Simulation summary

compound & space group & case & functional & result & experiment \\
\hline
Zr2Sn2PtS10 & P-3m1 & at 0.5 GPa & rVV10 & calculated lowest direct bandgap 1.140 eV & - \\
NaLiSn2Br6 & R3 & - & HISS+SOC & calculated lowest direct bandgap 3.882 eV; reciprocal of the direction-averaged inverse hole effective mass 1.138 m0; VRH shear modulus G 4.11 GPa; polycrystalline Young's modulus (Hill) 10.70 GPa; C11 16.53 GPa; C12 9.42 GPa & - \\
RbN3 & R-3m & - & mBJ & calculated lowest direct bandgap 6.007 eV & - \\
BVO4 & I41/amd & on the lattice of BTaO4 & DD-RSH-CAM & calculated lowest direct bandgap 2.409 eV & - \\
SrO2 & Cmcm & +0.75% [001] uniaxial strain & r2SCAN & calculated lowest direct bandgap 3.367 eV & - \\
Ag2LuGaSe2Te2 & C2 & - & HSE06 & calculated lowest direct bandgap 1.987 eV & - \\
ordered ZnCl1.5Br0.5 & Pmm2 & - & TPSSh & calculated lowest direct bandgap 4.298 eV & - \\
CaZn7O8 & P3m1 & (10-10) biaxial strain, ε_∥ = +2.25%, ε_⊥ = 0 & PBEsol & calculated lowest direct bandgap 0.928 eV & - \\
Cs2K2Mg4SbP3 & I4mm & at the lattice parameters of Cs2K2Mg4SbAs3 & HSE06 & calculated lowest direct bandgap 1.786 eV & - \\
LaCu2InO4 & P-3m1 & (0001) biaxial strain, ε_∥ = +3%, ε_⊥ = 0 & r2SCAN+rVV10 & calculated lowest direct bandgap 0.643 eV & - \\
RbLiCaSe2 & I-4m2 & - & r2SCAN & calculated lowest direct bandgap 3.460 eV & - \\
RbBaSrO6Br & R3m & - & evGW0@r2SCAN & calculated lowest direct bandgap 3.836 eV & - \\
Ca2MoO5 & C2 & 6 GPa & HSE06 & calculated lowest direct bandgap 4.696 eV & - \\
ZnP2 & Pna21 & - & MS-PBEl & calculated lowest direct bandgap 2.177 eV & ZnP2 (P41212): smallest direct gap = 2.46 eV (optical spectra) \\
CdZn5S4Se2 & P3m1 & +6.75% shear, axes [0001] and [11-20] & PBEsol+D3(BJ) & calculated lowest direct bandgap 1.377 eV & - \\
Al3P2As & P3m1 & - & HSE06 & calculated lowest direct bandgap 3.288 eV & - \\